DFT results

| formula | symmetry | case | functional | remark | maximum zone-center phonon frequency (no LO-TO splitting) [cm^-1] | experimental value |
|---|---|---|---|---|---|---|
| Ga3In2P4Sb | Imm2 | - | DFT (PBEsol) | without LO-TO splitting | 346 | - |
| F2LaS2Sb | Pmn21 | - | DFT (r2SCAN) | without LO-TO splitting | 382 | - |
| AlInY4 | P-6m2 | - | HSE12 | without LO-TO splitting | 234 | - |
| zinc molybdenum oxide (ZnMoO4) | P21/c | -1.5% (001) biaxial strain, out-of-plane dimension fixed | DFT (PBEsol) | without LO-TO splitting | 999 | unstrained ZnMoO4 (P2/c): highest zone-centre phonon 878 cm⁻¹ (powder, FT-Raman) |
| AsB5PSb3 | R3m | under biaxial strain of +1.5% in the (10-10) plane | CHGNet 0.3.0 (machine-learned potential) | without LO-TO splitting | 808 | - |
| chalcopyrite AgTlSe2 | I-42d | -2.25% biaxial strain in the (100) plane | DFT (PBEsol) | without LO-TO splitting | 180 | - |
| BaBi2O4 | Cmcm | - | HSE12s | without LO-TO splitting | 539 | - |
| ZrPtPdZn | Imm2 | - | DFT (PBEsol) | without LO-TO splitting | 190 | - |